HISS predicts that Sc3C2 (R-3m) (constrained to the Sc3N2 lattice) has a softest optical mode frequency at q = 0 (negative if unstable) of 154.2 cm⁻¹.
SG4 gives ZnTi4C2S (P-6m2) (constrained to the V4ZnC2S lattice) an electronic DOS in a window of about ±0.2 eV centered on the Fermi energy of 0.523 states/eV per atom.
HSE12s+SOC predicts that Al3Cu (C2/m) has a calculated energy gap of 0.00 eV.
DFT (PBEsol) predicts that BaSr3Zn4In4 (Pm) has a bulk modulus of 40 GPa.
DFT (r2SCAN) gives Sr2GeO4 (Ama2) (remark: without LO-TO splitting) a maximum zone-center phonon frequency (no LO-TO splitting) of 748 cm⁻¹.
HISS gives MoVN (P31m) an electronic DOS in a window of about ±0.2 eV centered on the Fermi energy of 0.482 states/eV per atom.
hybrid DFT (HSE06) gives NaPtPS4 (I4/mcm) a me* of 0.57 m₀.
DFT (r2SCAN) gives fergusonite LuNbO4 (C2/c) (-1% biaxial strain in the (001) plane) (remark: without LO-TO splitting) a maximum zone-center phonon frequency (no LO-TO splitting) of 820 cm⁻¹.
PET-OMat-S (machine-learned potential) gives cubic AlSb a V/N of 30.2 Å^3/atom. Experiment gives AlSb (F-43m) a volume of 28.86 Å³/atom (diffraction).
hybrid DFT (HSE06) predicts that ZrHfCa2SbP3 (Pm) (+1% (001) biaxial strain) has an electronic DOS in a window of about ±0.2 eV centered on the Fermi energy of 0.100 states/eV per atom, a total energy per atom referenced to zero strain of 2.024 meV atom⁻¹ and an avg. in-plane stress (+ = tension) of 1.391 GPa.
DFT-LDA predicts that body-centered cubic Mo has an electronic DOS in a window of about ±0.2 eV centered on the Fermi energy of 0.598 states/eV per atom and an average band velocity magnitude at EF of 8.210 10⁵ m/s.
r²SCAN+D4 gives InGaS2 (Pmn21) a me* of 0.37 m₀.
hybrid DFT (HSE06) gives AlZrSe (P4/nmm) (constrained to the ZrGaSe lattice) a softest optical mode frequency at q = 0 (negative if unstable) of 105.7 cm⁻¹.
DFT-LDA predicts that AuCuRb2C4 (Pmmm) (at 1.5 GPa) (remark: doubtful: it relaxed to a cell whose proportions differ from the given one's by over 8%) has a V/N of 21.5 Å^3/atom.
hybrid DFT (HSE06) gives MgGaAlSeSTe2 (P1) a calculated energy gap of 2.64 eV.
DFT (r2SCAN) gives Zn2SrCl5F (Cm) a ⟨dNN⟩ for F of 1.994 Å and a ⟨dNN⟩ for Cl of 2.218 Å.
HISS predicts that TiW2SiC4 (P3m1) has an electronic DOS in a window of about ±0.2 eV centered on the Fermi energy of 0.341 states/eV per atom, a VRH shear modulus G of 71.99 GPa, a Young's modulus E in the Hill approximation of 196.2 GPa, a C11 of 352.2 GPa, a C12 of 188.3 GPa and a C13 of 170.5 GPa.
mBEEF gives MgSr5 (P-62m) (constrained to the Ca5Mg lattice) (remark: doubtful: the average over energy may be far from the value at the Fermi level itself, and can even change the other way) an electronic DOS in a window of about ±0.2 eV centered on the Fermi energy of 0.857 states/eV per atom.
hybrid DFT (HSE06) predicts that TaAu (Pmma) has a calculated energy gap of 0.00 eV.
MACE-MPA-0 (machine-learned potential) predicts that Ni4ZrHfB4 (Cmmm) has a transverse sound velocity vt of the polycrystalline aggregate of 3.875 km/s and a θD^el of 586.6 K.
PET-OMAD-S (machine-learned potential) gives LiIrS2 (P-3m1) a ΔEf of -0.81 eV atom⁻¹.
DFT (r2SCAN) gives LaCoNiP2 (I-4m2) (-1% biaxial strain in the (001) plane) a magnetic moment of 0.32 μ_B/atom.
HSEsol gives TiGeO4 (I-4m2) (+2.4% (001) biaxial strain) a calculated direct gap Eg,dir of 4.137 eV.
EAM (force field) predicts that AlCu8 (I4/mmm) has a V/N of 12.3 Å^3/atom.